DFT results

Compound	Symmetry	observed	Method	Remark	Bulk modulus [GPa]
monoclinic AgAu₂Pd	P2/m	-	GGA-PBEsol	-	168
hexagonal Pt₆SiGe₂	P-6	-	PET-OMAD-S (machine-learned potential)	-	206
monoclinic Cu₈Ag₆PtNi	Pm	-	EAM (force field)	-	116
tetragonal VTiO₄	P-42₁m	-	MACE-MPA-0 (machine-learned potential)	-	195
monoclinic NiCoV₂Si₈	C2/m	-	MACE-MPA-0 (machine-learned potential)	-	112
tetragonal Ti₄Ca₂SrBaO₁₂	I4/mmm	-	rigid-ion Morse (force field)	-	170
Li3TlSe3	Pm-3m	-	GGA-PBEsol	-	40
monoclinic NbAlAs₂Br₂	Pm	-	PBE+D3(BJ)	-	21
monoclinic Y₂LuLaO₆	Cm	-	MACE-MPA-0+D3(BJ) (machine-learned potential)	-	132
half-Heusler NiTiSi	-	-	PET-OMat-S (machine-learned potential)	-	139
tetragonal GaAlAg₂Se₄	I-4	-	DFT-LDA	-	67
hexagonal rubidium graphite	P6/mmm	-	DFT-LDA	-	108
tetragonal Si₂GeC	P-4m2	-	GFN1-xTB (tight binding)	-	125
monoclinic MoHfW₂S₄Se₄	Pm	-	GFN1-xTB (tight binding)	doubtful: it relaxed to a cell whose proportions differ from the given one's by over 8%	52
triclinic VTiHf₂O₈	P-1	-	SevenNet-l3i5 (machine-learned potential)	-	215
rhombohedral BiSbSe₂Te	R-3m	BiSbSe2Te (alloy, R-3m): bulk modulus = 46.5 GPa (high-pressure X-ray diffraction)	SevenNet-l3i5+D3(BJ) (machine-learned potential)	-	32